Computed values

| crystal | symmetry | system | experimental value | theory | remark | result |
|---|---|---|---|---|---|---|
| Cu3S | Cmcm | - | - | hybrid DFT (HSE06) | doubtful: it relaxed to a cell whose proportions differ from the given one's by over 8% | calculated band gap 0.00 eV |
| MoRuNi2 | Pmm2 | - | - | revTPSS | - | formation energy 0.00 eV/atom |
| Ta3Cu | P4/mmm | - | - | EAM (force field) | - | volume 16.5 Å³/atom |
| Ag2ZnSnS3Se | Cm | - | - | DFT (PBEsol) | - | lowest optical phonon at the zone centre (negative if imaginary) 39.60 cm⁻¹ |
| D019 WCo3 | P63/mmc | (0001) plane strained biaxially by -2% | unstrained WCo3 (P63/mmc): volume = 11.69 Å³/atom (diffraction) | EAM (force field) | - | volume 11.8 Å³/atom |
| WPtAg | P4/nmm | - | - | WC | - | density of states within about 0.2 eV of the Fermi level 0.404 states/eV per atom |
| Si5Ge3Sn2 | R3m | - | - | GFN1-xTB (tight binding) | - | lowest optical phonon at the zone centre (negative if imaginary) 25.12 cm⁻¹ |
| Mg2HfZrCu4 | P4/mmm | - | - | hybrid DFT (HSE06) | - | density of states within about 0.2 eV of the Fermi level 0.331 states/eV per atom |